DFT results

According to HSE06, Sn2MnSe3S3 (Cm) (+1.5% biaxial strain in the (001) plane, other dimensions held) has a theoretical band gap Eg of 0.3 eV. According to r2SCAN, Hg4SSeTe2 (I-4) (+0.8% biaxial strain in the (100) plane) has a unit cell dimension c of 12.72 Å, a mass per unit volume of 7.664 g cm⁻³, a nearest-neighbor distance averaged over all atoms of 2.670 Å, a shortest Hg nearest-neighbour distance of 2.598 Å, a longest Hg–X distance (X = first-shell neighbor) of 2.845 Å and a lattice strain perpendicular to the (100) planes of -1.177 %. At the mBJ level, Ag₂HfTeO₆ (Fm3̄m) shows a theoretical smallest direct gap of 3.266 eV. According to r2SCAN+D3(BJ), Hf₂MoS₆ (R3̄) (at 2 gigapascals) (remark: doubtful) has a k (589 nm) of 1.237. According to r2SCAN, ScSiO (R3̄m) has an enthalpy of formation of -2.3 eV atom⁻¹. At the HSE06 level, YTaPb (P4/nmm) (in the YTaGe lattice) shows an electronic DOS in a window of about ±0.2 eV centered on the Fermi energy of 0.646 states/eV per atom. At the PET-MAD-S 1.6+D3(BJ) (machine-learned potential) level, IFCl₂ (P1̄) shows an average volume per atom of 26 Å3/atom. At the PET-OMat-S (machine-learned potential) level, TiTaMoCo (Imm2) shows an average volume per atom of 15 Å3/atom. At the PBEsol level, Ti₄ZnRh (P4/nmm) (at 16 gigapascals) shows an electronic DOS in a window of about ±0.4 eV centered on the Fermi energy of 0.675 states/eV per atom. At the HSE06+D3 level, methane (I4̄3m) (at 1 gigapascals) (remark: doubtful: two programs disagree under rVV10) shows an average volume per atom of 8 Å3/atom. At the r2SCAN level, CdSnN2 (I41/amd) shows a bulk elastic modulus of 157 GPa. At the MGGAC level, Co (Fm-3m) shows an electronic DOS in a window of about ±0.2 eV centered on the Fermi energy of 0.591 states/eV per atom, an avg. Fermi velocity vF of 5.433 10⁵ m/s, a spin polarization P close to the Fermi level of -58.10 % and a largest atomic spin magnetic moment of 1.888 μ_B. Experiment gives Co (cubic close-packed (fcc), nanocrystalline, Fm-3m) an ordered moment of 1.8 μB (film, 21.6 nm, for Co, 300 K, SQUID magnetometry). According to r2SCAN, AuInGeSe₂S₂ (C2) (ε_[100] = +1.6%, uniaxial) has an average volume per atom of 25 Å3/atom. According to PBEsol, Mg3HgZn2S6 (P1) (P1 order with 50% unlike pairs) has a mass per unit volume of 3.783 g cm⁻³, a nearest-neighbor distance averaged over all atoms of 2.380 Å, a lattice parameter along the a axis of 7.587 Å, a unit-cell parameter b of 7.870 Å and a unit cell dimension c of 10.20 Å. At the PBEsol level, MoVGaC (P3̄m1) (remark: without LO-TO splitting) shows a highest phonon wavenumber at q = 0 (without LO–TO splitting) of 700 cm⁻¹. At the PBEsol level, Ag₃GeF₇ (R3m) shows a median photon energy of the optical transitions of 7.059 eV. According to SevenNet-0 (machine-learned potential), Mn3Ni2IrSi6 (C2/m) has a bulk elastic modulus of 183 GPa. At the r2SCAN level, β-calcium nitride shows an average volume per atom of 18 Å3/atom. According to HSE06, Rh₅Pt (P6̄2m) (in the Pd₅Pt lattice) has an electronic DOS in a window of about ±0.2 eV centered on the Fermi energy of 1.287 states/eV per atom. At the PBEsol level, CoAg₂PdIn₂ (P3m1) shows an enthalpy of formation of 0.0 eV atom⁻¹. At the r2SCAN level, silver tetracyanoborate (P4̄3m) (ε_[001] = -0.8%, uniaxial) shows a theoretical band gap Eg of 4.5 eV. At the HSE06 level, RbLiMoO4 (P31c) (+1% biaxial strain in the (0001) plane, other dimensions held) (remark: doubtful) shows a conduction-band effective mass of 4.01 m_e. At the HSE06@PBE level, K₆ZnCdH₁₀ (I4̄2m) (+2% biaxial strain parallel to (001)) shows a theoretical smallest direct gap of 4.707 eV. At the vdW-DF-cx level, Na₂MnSnTe₄ (P4̄) shows a largest atomic spin magnetic moment of 4.387 μ_B. At the PBEsol+D3(BJ) level, Zn₂Cd₂SSeTe₂ (Amm2) (-0.8% biaxial strain parallel to (001)) (remark: doubtful: the differences between the cells may be largely numerical noise or rounding) shows a hole effective mass (harmonic mean over directions) of 0.181 m_e. At the r2SCAN level, Zr4MoGe3 (I4/mcm) shows a theoretical band gap Eg of 0.0 eV. At the PBEsol level, K2MnBr4 (I4/mmm) (remark: not the ground state) shows a theoretical band gap Eg of 0.6 eV. According to PET-OMat-S (machine-learned potential), Mg₂Hg₂ZnS₅ (R3m) has a bulk elastic modulus of 54 GPa. According to r2SCAN, Rb4NaLiB2P4 (Cm) has an enthalpy of formation of -0.5 eV atom⁻¹. At the HSE06 level, CuFe₂CoNi (P4mm) (remark: doubtful: it includes the strain energy of another functional's geometry) shows an enthalpy of formation of 0.0 eV atom⁻¹. According to PBEsol, Hf₆ZrTiP₂ (P4/mmm) has a bulk elastic modulus of 121 GPa. According to LDA, CsCl-type iron monosilicide (+0.5% biaxial strain parallel to (111)) has an energy relative to the unstrained structure of 0.443 meV per atom and an average of the two in-plane principal stresses (tension taken as positive) of 2.122 GPa.